Computed values

Rh2NiAgAl12 [I4/mmm], at a pressure of 4 GPa; DFT (PBEsol); average volume per atom: 14.5 Å³ per atom
FeBN2 [P-3m1], at 4 GPa; DFT-LDA; average volume per atom: 8.8 Å³ per atom
SiZrO4 [R-3m]; DFT (PBEsol); average volume per atom: 9.3 Å³ per atom; vs lab value: SiZrO4 (I41/amd): volume = 10.93 Å³/atom (diffraction)
Cd2SeTe [P-4m2], biaxial ε_∥ = +3%, (001) plane; optB88-vdW; average volume per atom: 33.5 Å³ per atom
BaSrNb2O6 [P4/mmm]; DFT (PBEsol); average volume per atom: 13.2 Å³ per atom
GaAlP2 [P-4m2], uniaxial [100] strain of -0.8%; r²SCAN+D3(BJ); average volume per atom: 20.2 Å³ per atom
RuPd2NiGe2 [P-4m2], biaxial ε_∥ = -0.5%, (001) plane; PET-MAD-S 1.6 (machine-learned potential); average volume per atom: 14.3 Å³ per atom
Bi4S3Te3 [Immm], at a pressure of 2 GPa; DFT-LDA; average volume per atom: 26.2 Å³ per atom